{"formula": "orthorhombic Ga3Li3PdPt2Zr3", "sg": "Imm2", "xc": "r2SCAN", "mass density [g cm⁻³]": 8.829, "average nearest-neighbor distance ⟨d_NN⟩ [angstrom]": 2.723, "a [angstrom]": 4.459, "b lattice parameter [angstrom]": 13.38, "length of lattice vector c [angstrom]": 6.307, "mean Pt–neighbor distance (8 nearest neighbors) [angstrom]": 2.734}
{"formula": "monoclinic CdKNaO2", "sg": "C2/m", "xc": "LDA", "volume per atom [A^3/atom]": 16}
{"formula": "rhombohedral Cd2S3Te2Zn3", "sg": "R3m", "xc": "Stillinger-Weber (force field)", "volume per atom [A^3/atom]": 25}
{"formula": "Cd2HgSe3", "sg": "Cc", "case": "+1.5% biaxial strain in the (001) plane", "xc": "PBEsol", "strain energy [meV atom⁻¹]": 3.159, "mean biaxial stress (tension positive) [GPa]": 1.217}
{"formula": "orthorhombic CuNa2O2Rb", "sg": "Pnnm", "xc": "HSE06", "calculated E_g [eV]": 3.2}
{"formula": "CuGaSn", "sg": "F-43m", "xc": "PBEsol", "ρ(300 K) [μΩ-cm]": 9}
{"formula": "CsRbNaAlH6", "sg": "F-43m", "xc": "PBEsol", "aggregate compressional wave velocity V_P [km/s]": 4.165, "speed of sound (shear waves, polycrystal) [km/s]": 2.550, "Debye temperature from elastic constants [K]": 343.1}
{"formula": "trigonal Al2AsBP2", "sg": "P3m1", "case": "ε_biax = +1% in the (0001) plane", "xc": "PBEsol", "volume per atom [A^3/atom]": 18}
{"formula": "C54 Al2Ru", "xc": "GW (G₀W₀@HSE06)", "calculated lowest direct bandgap [eV]": 1.697}
{"formula": "tetragonal In2ScZn", "sg": "P4/mmm", "xc": "HSE06", "c13 [GPa]": 42.56, "c33 [GPa]": 129.1, "c44 [GPa]": 47.83, "isotropic Poisson ratio (VRH)": 0.233, "aggregate compressional wave velocity V_P [km/s]": 4.406, "speed of sound (shear waves, polycrystal) [km/s]": 2.599}
{"formula": "tetragonal Cs2Se4TlV", "sg": "I-42m", "case": "-2.25% strain applied along the [110] axis", "xc": "PBEsol", "wavenumber of the lowest-lying optical phonon at the Brillouin zone centre (negative if imaginary) [1/cm]": 31.82}
{"formula": "rhombohedral Al2As2Ca", "sg": "R-3m", "xc": "HSE06", "E_form [eV/atom]": -0.8}
{"formula": "monoclinic AsIn3P2Te3Zn3", "sg": "Cm", "xc": "PBEsol", "E_form [eV/atom]": -0.3}
{"formula": "TaNO", "sg": "I41md", "case": "+1.5% biaxial strain in the (001) plane", "xc": "r2SCAN", "calculated lowest direct bandgap [eV]": 2.245, "measured": "unstrained TaNO (C2/m): smallest direct gap = 2.59 eV (powder, optical)"}
{"formula": "rhombohedral Ge2MgO8Zn3", "sg": "R-3m", "xc": "WC", "volume per atom [A^3/atom]": 10}
{"formula": "trigonal Al2Fe7", "sg": "P-3m1", "xc": "HSE12s", "volume per atom [A^3/atom]": 14}
{"formula": "cubic CuInMgY", "sg": "F-43m", "xc": "HSE06", "remark": "doubtful: it includes the strain energy of another functional's geometry", "E_form [eV/atom]": -0.3}
{"formula": "orthorhombic ordered Sr0.5Ca0.5Cu", "sg": "Amm2", "xc": "PBEsol", "bulk modulus B_0 [GPa]": 35}
{"formula": "Sc2InN3", "sg": "P-3m1", "case": "-1.2% biaxial strain in the (0001) plane", "xc": "evGW@r2SCAN", "calculated lowest direct bandgap [eV]": 3.644}
{"formula": "BaPt3", "sg": "R-3m", "xc": "r2SCAN", "electronic density of states near the Fermi level (within about 0.2 eV) [states/eV per atom]": 0.503, "direction-averaged Drude plasma frequency [eV]": 5.553, "free-carrier plasma energy in the ab plane [eV]": 6.712, "unscreened plasma frequency along c [eV]": 1.555, "bulk resistivity × MFP, directional mean [10⁻¹⁶ Ω m²]": 12.77, "in-plane ρ_0 × λ (⊥ c) [10⁻¹⁶ Ω m²]": 8.755}
{"formula": "hexagonal AlB4Mo", "sg": "P6/mmm", "xc": "r2SCAN", "electronic density of states near the Fermi level (within about 0.2 eV) [states/eV per atom]": 0.368, "direction-averaged Drude plasma frequency [eV]": 5.828, "free-carrier plasma energy in the ab plane [eV]": 5.692, "unscreened plasma frequency along c [eV]": 6.091, "bulk resistivity × MFP, directional mean [10⁻¹⁶ Ω m²]": 9.105, "in-plane ρ_0 × λ (⊥ c) [10⁻¹⁶ Ω m²]": 9.266}
{"formula": "orthorhombic CLaSc", "sg": "Pmmn", "xc": "r2SCAN", "remark": "doubtful", "ρ(300 K) [μΩ-cm]": 126}
{"formula": "orthorhombic Rh2W", "sg": "Immm", "xc": "r2SCAN", "ρ(300 K) [μΩ-cm]": 20}
{"formula": "CoPt2Cu3", "sg": "Cmcm", "xc": "EAM (force field)", "G_Hill [GPa]": 52.32, "Young's modulus E in the Hill approximation [GPa]": 143.2, "highest Gamma-point phonon wavenumber of the calculated cell [1/cm]": 259.7, "energy relative to the composition-weighted average of CoCu and PtCu in their P63/mmc forms [meV atom⁻¹]": -45.89, "isotropic Poisson ratio (VRH)": 0.368, "aggregate compressional wave velocity V_P [km/s]": 4.152}